First-principles data

| Compound | Space group | System | Functional | Remark | Result | experimental value |
|---|---|---|---|---|---|---|
| rhombohedral C3Si5 | R3m | - | DFT-HSE06 | - | volume 12.0 Å³/atom | - |
| rhombohedral strontium molybdate (SrMoO4) | R-3m | - | N12 | without LO-TO splitting | top optical phonon 795 cm-1 | SrMoO4 (I41/a): highest zone-centre phonon = 886 cm⁻¹ (powder, FT-Raman) |
| monoclinic BiSbTe2S | P2/m | - | rVV10 | without LO-TO splitting | top optical phonon 192 cm-1 | - |
| tetragonal PtAu | P4/mmm | 1/1 superlattice | r2SCAN+SOC | - | density of states within about 0.4 eV of the Fermi level 0.810 states/eV per atom; Drude plasma energy (mean over directions) 6.387 eV; Drude plasma energy (in the basal plane) 6.672 eV; Drude plasma energy (along c) 5.774 eV; resistivity times mean free path, ρλ (mean over directions) 8.208 10⁻¹⁶ Ω m²; resistivity times mean free path, ρλ (in the basal plane) 7.386 10⁻¹⁶ Ω m² | - |
| CrTiSi3C5 | P3m1 | +1% biaxial strain in the (0001) plane | DFT-r2SCAN | - | volume 11.3 Å³/atom | - |
| PbGe3Si | Imm2 | -1.5% uniaxial strain along [010] | DFT-r2SCAN | - | longest distance from Ge to its first shell of neighbours 2.676 Å; mean transverse strain 0.372 % | - |
| monoclinic HgCdS2 | Cm | - | DFT-PBEsol | - | lowest optical phonon at the zone centre (negative if imaginary) 24.96 cm⁻¹ | - |
| wolframite-type GaTaO4 | P2/c | +1% uniaxial strain along [100] | MACE-MPA-0 (machine-learned potential) | - | energy relative to the unstrained cell 0.677 meV/atom; uniaxial stress, positive in tension 1.975 GPa | - |